B2 CoTi by GGA-PBEsol => atomic volume 12.8 Å³ per atom
Ba2AlTaSe6 in P4/mmm by r²SCAN => electronic DOS in a window of about ±0.2 eV centered on the Fermi energy 0.170 states/eV per atom
AlInNSb in #156, under uniaxial strain of +1% in the [0001] direction by GGA-PBE => electronic DOS in a window of about ±0.2 eV centered on the Fermi energy 0.233 states/eV per atom, strain energy per atom 0.765 meV atom⁻¹, stress along the uniaxial loading direction (positive for tension) 1.093 GPa
NaMgAs in P4/nmm, -0.5% uniaxial strain along [100] by HSE => calculated bandgap 1.78 eV
3C-SiC by LDA => atomic volume 10.1 Å³ per atom; vs measured: volume 10.35 Å³/atom (diffraction)
Li₆In₅Al intermetallic in #156, P = 5 GPa by PET-OMAD-S (machine-learned potential) => atomic volume 16.9 Å³ per atom
hafnium tungsten titanium oxide (Hf₂WTiO₈) in #12 by LDA (remark: doubtful) => electronic DOS in a window of about ±0.4 eV centered on the Fermi energy 0.529 states/eV per atom
Al₂B₂N₃As in #38 by GGA-PBE => atomic volume 12.6 Å³ per atom
ordered Sn₀.₅Si₁.₅GeC in #25, (001)-plane biaxial strain: +3% by rev-vdW-DF2 => electronic DOS in a window of about ±0.2 eV centered on the Fermi energy 0.235 states/eV per atom
lead ruthenium tin oxide (Pb₂RuSnO₆) in #87 by r²SCAN => net magnetization 0.20 μB per atom
Zr₂HfCN₂ in #12, (001)-plane biaxial strain: +0.5% by PET-OMat-S (machine-learned potential) => strain energy per atom 0.846 meV atom⁻¹, average in-plane stress (tensile positive) 2.206 GPa
MnZn in Pm-3m by r²SCAN => net magnetization 1.87 μB per atom
FeMnPdNi in Pmmm by MACE-MPA-0 (machine-learned potential) => formation energy per atom -0.04 eV atom⁻¹
MoNiCu intermetallic in #156 by GGA-PBE => atomic volume 13.2 Å³ per atom
PtSnS₂Se₂ in #156 by rVV10 => formation energy per atom -0.38 eV atom⁻¹
face-centered cubic Pd, P = 6 GPa by PBE+SOC => electronic DOS in a window of about ±0.2 eV centered on the Fermi energy 2.053 states/eV per atom, Fermi velocity averaged over the Fermi surface 2.915 10⁵ m/s
lithium bismuth oxide (LiBiO₃) in #148 by GGA-PBE (remark: doubtful) => average high-frequency dielectric constant 5.067, directionally averaged long-wavelength refractive index 2.251
ordered InSe₀.₂₅S₀.₇₅ in #6 by LDA => directionally averaged hole effective mass (harmonic mean) 0.272 m_e
iron nickel boride (FeNiB) in #69 by GGA-PBEsol => electronic DOS in a window of about ±0.2 eV centered on the Fermi energy 0.800 states/eV per atom, spin polarisation in the vicinity of the Fermi level -11.14 %, maximum local spin moment 1.671 Bohr magnetons
Sc₃BPb in #221, applied [110]–[001] shear of +3% by r²SCAN => electronic DOS in a window of about ±0.2 eV centered on the Fermi energy 0.216 states/eV per atom, strain energy per atom 3.741 meV atom⁻¹, shearing stress 1.956 GPa
scandium indium gallium nitride (Sc₂InGa₃N₆) in #157 by GGA-PBEsol => mass per unit volume 5.302 g cm⁻³, average nearest-neighbour interatomic distance 1.986 Å, unit cell dimension a 5.767 Å, lattice constant c 5.414 Å, mean distance between the scandium site and the 4 closest atoms 2.062 Å
MgLiSn in F-43m, +3% uniaxial strain along [111], other dimensions held by SCAN => electronic DOS in a window of about ±0.2 eV centered on the Fermi energy 0.422 states/eV per atom, Fermi velocity averaged over the Fermi surface 8.637 10⁵ m/s, strain energy per atom 3.335 meV atom⁻¹, stress along the uniaxial loading direction (positive for tension) 1.629 GPa
KHAs₂O₆ in #14, (100)-plane biaxial strain: +2.4% by HSE06@PBE => calculated bandgap 4.45 eV
scandium aluminum oxide (ScAlO₃) in #146, ordering with R3 symmetry, 50% of pairs unlike by rigid-ion Morse (force field) => isotropic shear modulus μ (Hill approximation) 96.73 GPa, Hill Young's modulus EH 255.3 GPa, highest Γ-point phonon frequency of the simulation cell 856.5 cm-1, energy relative to the R3c ordering 12.47 meV atom⁻¹, Poisson's ratio νH in the Hill approximation 0.320, longitudinal sound velocity vl (polycrystalline) 9.617 km s⁻¹; vs measured: ScAlO3 (perovskite, Pnma): shear modulus 140 GPa (isotropic aggregate value), longitudinal speed of sound 10.08 km/s (isotropic aggregate value)
Li4GeS3O in Cmc21 by GGA-PBE => formation energy per atom -1.23 eV atom⁻¹
Zn₂AsI in #160 by PBE+D3(BJ) => unit cell dimension a 4.177 Å, lattice constant c 21.39 Å, mass per unit volume 5.127 g cm⁻³, average nearest-neighbour interatomic distance 2.481 Å
hafnium cobalt nickel silicide (HfCoNiSi₂) in #119 by GGA-PBE => formation energy per atom -0.74 eV atom⁻¹
lithium copper chloride (Li₆CuCl₈) in #225 by LDA => electronic DOS in a window of about ±0.4 eV centered on the Fermi energy 0.222 states/eV per atom, spin polarisation in the vicinity of the Fermi level -51.86 %, maximum local spin moment 0.517 Bohr magnetons
BaCdSbF in P4/nmm by PBE+rVV10L (remark: doubtful: the gap is so narrow that the bands may be inverted) => average electron effective mass 0.19 m_e
low-temperature Al₁₁Mn₄, (100)-plane biaxial strain: +3.6% by GGA-PBE => atomic volume 14.8 Å³ per atom; vs measured: unstrained Al11Mn4 (P-1): volume 14.45 Å³/atom (diffraction)
cubic K₂TeBr₆ by GLLB-SC => directionally averaged hole effective mass (harmonic mean) 1.623 m_e
WSi₃C₄ in #156 by PET-MAD-S 1.6 (machine-learned potential) => formation energy per atom -0.04 eV atom⁻¹